hcp Ni [P63/mmc], +1.6% uniaxial strain along [1-100] by MEAM (force field) -> V/N 11.0 Å3/atom; vs observed: unstrained Ni (Fm-3m): volume = 10.94 Å³/atom (293 K, diffraction)
Mg4P2PbSb2 [P4/mmm] by MACE-MPA-0 (machine-learned potential) -> wavenumber of the lowest-lying optical phonon at the Brillouin zone centre (negative if imaginary) -42.10 1/cm
Mg2N4SiSn [I-4], +3% biaxial strain in the (001) plane, other dimensions held by DFT (PBEsol) -> E_strained − E_unstrained 20.71 meV per atom, average in-plane normal stress (+ tensile, − compressive) 8.694 GPa
1T-NbTe2 [P-3m1] by PBE+D3(BJ) (remark: without LO-TO splitting) -> highest Γ-point phonon frequency 259 1/cm; vs observed: NbTe2 (monoclinic distorted 1T, C2/m): highest zone-centre phonon = 254.1 cm⁻¹ (Raman spectroscopy)
ordered Ge1.5Si1.5N4 [P-6], -2.25% biaxial strain in the (0001) plane by DFT (PBEsol) -> reciprocal of the direction-averaged inverse hole effective mass 1.318 m_0, average in-plane normal stress (+ tensile, − compressive) -10.50 GPa
ordered InSe0.5S0.5 [P-6m2], +2% biaxial strain in the (0001) plane by PBE+D3(BJ) -> E_strained − E_unstrained 4.829 meV per atom, average in-plane normal stress (+ tensile, − compressive) 1.531 GPa
cubic BaO3Ti, +2% biaxial strain in the (001) plane by PBEsol+U -> me* 0.63 m_0; vs observed: unstrained BaO3Ti (phase not stated): electron mass = 10 m_e (smallest effective mass, slightly oxygen-deficient)
TiW2NbC4 [Pmm2], at 5 GPa by LAK -> V/N 10.9 Å3/atom
GaAl2As3 [I-4m2], -1% uniaxial strain along [001] by DFT (PBEsol) -> reciprocal of the direction-averaged inverse hole effective mass 0.181 m_0, E_strained − E_unstrained 0.537 meV per atom, tension-positive uniaxial stress -0.716 GPa
GaCdInO4 [R3m] by DFT (PBEsol) (remark: doubtful) -> reciprocal of the direction-averaged inverse hole effective mass 0.911 m_0
C [Fd-3m], -1.5% biaxial strain in the (001) plane by HSE06+D4 -> calculated electronic band gap 5.08 eV; vs observed: unstrained C (diamond, Fd-3m): band gap = 5.5 eV (300 K)
Si2TaTi [P-6m2], -1.2% biaxial strain in the (010) plane by DFT-LDA -> density of states within about 0.2 eV of the Fermi energy 0.478 states/eV per atom, average vF 5.794 10⁵ m/s